rev-vdW-DF2 run on ordered InTe0.5Se0.5 [No. 156] finished: V/N = 32.9 A^3/atom
r²SCAN run on Ta3Al4 [No. 139] finished: V/N = 16.8 A^3/atom
PET-OMat-S (machine-learned potential) run on W5Mo [No. 12], +2.4% (100) biaxial strain finished: V/N = 16.6 A^3/atom
rigid-ion Morse (force field) run on BaCaAl2O5 [Cm] finished: V/N = 12.6 A^3/atom
r²SCAN run on Li5HF4 [No. 166], +3% (0001) biaxial strain finished: V/N = 8.3 A^3/atom
BEEF-vdW run on Np [No. 229] finished: V/N = 17.9 A^3/atom; vs experimental value: Np (Pnma): volume = 19.22 Å³/atom (diffraction)
GGA-PBEsol run on MgPb3Se2Te2 [No. 35] finished: V/N = 30.3 A^3/atom
PET-OMat-S (machine-learned potential) run on FeIr3 [Cmcm] finished: V/N = 13.9 A^3/atom